{"compound": "alpha-CuInSe2", "system": "+1.5% (001) biaxial strain", "method": "DFT-PBEsol", "remark": "without LO-TO splitting", "highest-frequency Γ mode without LO–TO splitting [1/cm]": 205, "experiment": "unstrained CuInSe2 (I-42d): highest zone-centre phonon 212 cm⁻¹ (unpolarised far-infrared reflectivity)"}
{"compound": "MgZnAl4O8", "space_group": "F-43m", "method": "rigid-ion Morse (force field)", "remark": "without LO-TO splitting", "highest-frequency Γ mode without LO–TO splitting [1/cm]": 951}
{"compound": "tetragonal Ba2TiNbO6", "space_group": "P4/mmm, No. 123", "system": "10 GPa", "method": "MACE-MPA-0 (machine-learned potential)", "remark": "without LO-TO splitting", "highest-frequency Γ mode without LO–TO splitting [1/cm]": 545}
{"compound": "orthorhombic Ca3ZnO4", "space_group": "Pmm2, No. 25", "method": "SevenNet-l3i5 (machine-learned potential)", "remark": "without LO-TO splitting", "highest-frequency Γ mode without LO–TO splitting [1/cm]": 493}
{"compound": "B2 TiPt", "space_group": "Pm-3m", "system": "at 9 GPa", "method": "EAM (force field)", "remark": "without LO-TO splitting", "highest-frequency Γ mode without LO–TO splitting [1/cm]": 220}
{"compound": "ZrV3Si2Ge2", "space_group": "Pm", "method": "SevenNet-l3i5 (machine-learned potential)", "remark": "without LO-TO splitting", "highest-frequency Γ mode without LO–TO splitting [1/cm]": 437}
{"compound": "monoclinic PtAs2", "space_group": "C2/c, No. 15", "method": "DFT (LDA)", "remark": "without LO-TO splitting", "highest-frequency Γ mode without LO–TO splitting [1/cm]": 295}
{"compound": "zinc-blende GaSb", "method": "r2SCAN+D3(BJ)", "remark": "without LO-TO splitting", "highest-frequency Γ mode without LO–TO splitting [1/cm]": 225, "experiment": "highest zone-centre phonon 225.6 cm⁻¹ (zinc blende, Raman scattering)"}
{"compound": "orthorhombic Sc2InN3", "space_group": "Immm, No. 71", "system": "shear strain of +6.75% between the [100] and [010] directions", "method": "DFT-PBEsol", "remark": "without LO-TO splitting", "highest-frequency Γ mode without LO–TO splitting [1/cm]": 546}
{"compound": "zinc-blende ZnTe", "method": "MS2", "remark": "without LO-TO splitting", "highest-frequency Γ mode without LO–TO splitting [1/cm]": 182, "experiment": "highest zone-centre phonon 177 cm⁻¹ (zinc blende, single crystal, 300 K, off-resonance Raman)"}
{"compound": "orthorhombic InTaO4", "space_group": "Cmmm, No. 65", "system": "+2% (100) biaxial strain", "method": "DFT-PBE", "remark": "without LO-TO splitting", "highest-frequency Γ mode without LO–TO splitting [1/cm]": 756, "experiment": "unstrained InTaO4 (P2/c): highest zone-centre phonon 829 cm⁻¹ (powder, Raman scattering)"}
{"compound": "Cd2Zn2S3Se", "space_group": "P3m1", "method": "Stillinger-Weber (force field)", "remark": "without LO-TO splitting", "highest-frequency Γ mode without LO–TO splitting [1/cm]": 444}
{"compound": "tetragonal SrZnHf2O6", "space_group": "P4/mmm, No. 123", "method": "MACE-MPA-0 (machine-learned potential)", "remark": "without LO-TO splitting", "highest-frequency Γ mode without LO–TO splitting [1/cm]": 794}
{"compound": "rhombohedral InGaAs2", "space_group": "R3m, No. 160", "system": "at the lattice parameters of InGaP2", "method": "DFT-PBEsol", "remark": "without LO-TO splitting", "highest-frequency Γ mode without LO–TO splitting [1/cm]": 285}
{"compound": "BaCaTi2O6", "space_group": "P4mm", "method": "MACE-MPA-0+D3(BJ) (machine-learned potential)", "remark": "without LO-TO splitting", "highest-frequency Γ mode without LO–TO splitting [1/cm]": 762}
{"compound": "hexagonal LaGa2", "space_group": "P6/mmm, No. 191", "system": "(0001) biaxial strain, ε∥ = +1.5%, ε⊥ = 0", "method": "DFT-PBEsol", "remark": "without LO-TO splitting", "highest-frequency Γ mode without LO–TO splitting [1/cm]": 234}
{"compound": "hcp Zn", "space_group": "P63/mmc, No. 194", "system": "(11-20) biaxial strain, ε∥ = +2.25%, ε⊥ = 0", "method": "DFT-PBEsol", "remark": "without LO-TO splitting", "highest-frequency Γ mode without LO–TO splitting [1/cm]": 139, "experiment": "unstrained Zn (hcp, P63/mmc): highest zone-centre phonon 4.57 THz (80 K, Γ3+ mode)"}
{"compound": "tetragonal HfO2", "space_group": "P42/nmc, No. 137", "system": "uniaxially strained by +2% along [001], zero transverse strain", "method": "DFT-PBEsol", "remark": "without LO-TO splitting", "highest-frequency Γ mode without LO–TO splitting [1/cm]": 673, "experiment": "unstrained HfO2 (monoclinic, P21/c): highest zone-centre phonon 774 cm⁻¹ (highest Raman-active mode, Raman spectroscopy)"}
{"compound": "LiIO3", "space_group": "P63", "system": "+3% uniaxial strain along [0001], other dimensions held", "method": "DFT-PBEsol", "remark": "without LO-TO splitting", "highest-frequency Γ mode without LO–TO splitting [1/cm]": 777, "experiment": "unstrained LiIO3 (P63): highest zone-centre phonon 848 cm⁻¹ (single crystal, E1 polar mode, Raman)"}
{"compound": "rhombohedral Al2PSb", "space_group": "R3m, No. 160", "method": "AM05", "remark": "without LO-TO splitting", "highest-frequency Γ mode without LO–TO splitting [1/cm]": 412}
{"compound": "GeSi9", "space_group": "I-4", "system": "on the lattice of SnSi9", "method": "DFT-PBE", "remark": "without LO-TO splitting", "highest-frequency Γ mode without LO–TO splitting [1/cm]": 472}
{"compound": "tetragonal NbRu", "space_group": "P4/mmm, No. 123", "method": "DFT-PBEsol", "remark": "without LO-TO splitting", "highest-frequency Γ mode without LO–TO splitting [1/cm]": 154}
{"compound": "β-tin Si", "system": "uniaxial strain ε = +3% along [110]", "method": "DFT-PBEsol", "remark": "without LO-TO splitting", "highest-frequency Γ mode without LO–TO splitting [1/cm]": 321, "experiment": "unstrained Si (Fd-3m): highest zone-centre phonon 520 cm⁻¹ (Raman scattering)"}
{"compound": "trigonal Hf3ZrNb2N6", "space_group": "P-3m1, No. 164", "method": "MACE-MPA-0 (machine-learned potential)", "remark": "without LO-TO splitting", "highest-frequency Γ mode without LO–TO splitting [1/cm]": 492}
{"compound": "K2PdF4", "space_group": "I4/mmm", "method": "MACE-MPA-0 (machine-learned potential)", "remark": "without LO-TO splitting", "highest-frequency Γ mode without LO–TO splitting [1/cm]": 448}
{"compound": "hexagonal SiGe", "space_group": "P63mc, No. 186", "system": "-4.5% (0001) biaxial strain", "method": "PET-OMat-S (machine-learned potential)", "remark": "without LO-TO splitting", "highest-frequency Γ mode without LO–TO splitting [1/cm]": 516, "experiment": "Si0.5Ge0.5 (diamond-type random alloy, Fd-3m): highest zone-centre phonon 490 cm⁻¹ (film, 300 K, Raman scattering)"}
{"compound": "trigonal CoNiAs2", "space_group": "P-3m1, No. 164", "method": "PET-MAD-S 1.6 (machine-learned potential)", "remark": "without LO-TO splitting", "highest-frequency Γ mode without LO–TO splitting [1/cm]": 309}
{"compound": "In2SeS", "space_group": "P63mc", "method": "PET-OMat-S+D3(BJ) (machine-learned potential)", "remark": "without LO-TO splitting", "highest-frequency Γ mode without LO–TO splitting [1/cm]": 269}
{"compound": "Ag3Al", "space_group": "Fm-3m", "method": "EAM (force field)", "remark": "without LO-TO splitting", "highest-frequency Γ mode without LO–TO splitting [1/cm]": 201}
{"compound": "monoclinic Ni4GeSi3", "space_group": "Pm, No. 6", "method": "SevenNet-0 (machine-learned potential)", "remark": "without LO-TO splitting", "highest-frequency Γ mode without LO–TO splitting [1/cm]": 348}
{"compound": "tetragonal WO3", "space_group": "P4/nmm, No. 129", "system": "uniaxially strained by +2.25% along [001], zero transverse strain", "method": "DFT-PBEsol", "remark": "without LO-TO splitting", "highest-frequency Γ mode without LO–TO splitting [1/cm]": 1024}
{"compound": "rutile TiO2", "space_group": "P42/mnm, No. 136", "system": "+1.5% (001) biaxial strain", "method": "GFN1-xTB (tight binding)", "remark": "without LO-TO splitting", "highest-frequency Γ mode without LO–TO splitting [1/cm]": 640, "experiment": "unstrained TiO2 (rutile, P42/mnm): highest zone-centre phonon 826 cm⁻¹ (Raman)"}